First-principles data

Formula  Space group  System  Functional  Result  measured
WMoN2  Imm2  -  DFT-r2SCAN  density of states within about 0.2 eV of the Fermi level 0.511 states/eV per atom; mean Fermi velocity 5.957 10⁵ m/s; Drude plasma energy (mean over directions) 7.247 eV; resistivity times mean free path, ρλ (mean over directions) 6.158 10⁻¹⁶ Ω m²  -
Ga2AlAs3  Imm2  -  DFT (LDA)  volume 22.3 Å³/atom  -
L12 scandium trialuminide  -  -3% biaxial strain parallel to (110)  PET-OMAD-S (machine-learned potential)  energy relative to the unstrained cell 19.52 meV/atom; mean in-plane stress, positive in tension -6.521 GPa  -
calcium carbide (CaC2)  I4/mmm  -  DFT-r2SCAN  lowest optical phonon at the zone centre (negative if imaginary) 235.4 cm⁻¹  -
HfNiGe  F-43m  -2.4% biaxial strain parallel to (001)  DFT-PBEsol  calculated band gap 0.50 eV  -
Nb3MoN4  P-6m2  -  DFT-PBEsol  calculated band gap 0.00 eV  -
CuRhO2  C2/m  -  DFT-PBEsol  lattice constant a 5.319 Å; lattice constant b 3.071 Å; lattice constant c 5.921 Å; density 7.142 g/cm³; mean distance to the nearest neighbour 1.879 Å; mean distance from Rh to its 6 nearest neighbours 2.034 Å  -
iridium (Ir)  -  +1.2% axial strain in the [001] direction  AM05  resistivity times mean free path, ρλ (in the basal plane) 3.731 10⁻¹⁶ Ω m²; resistivity times mean free path, ρλ (along c) 3.624 10⁻¹⁶ Ω m²  -
cubic boron arsenide  F-43m  +0.75% biaxial strain parallel to (001)  PET-OMAD-S (machine-learned potential)  volume 13.8 Å³/atom  unstrained BAs (F-43m): volume 13.63 Å³/atom (diffraction)
EuGe2-type calcium disilicide  P-3m1  -  DFT-r2SCAN  resistivity times mean free path, ρλ (in the basal plane) 33.66 10⁻¹⁶ Ω m²; resistivity times mean free path, ρλ (along c) 59.68 10⁻¹⁶ Ω m²  -
Nb2AlC MAX phase  P6_3/mmc  -4.5% biaxial strain parallel to (10-10)  PET-OMat-S (machine-learned potential)  energy relative to the unstrained cell 68.21 meV/atom; mean in-plane stress, positive in tension -17.65 GPa  -
osmium dioxide (OsO2)  P4_2/mnm  +3% biaxial strain parallel to (001)  DFT-PBEsol  calculated band gap 0.00 eV  -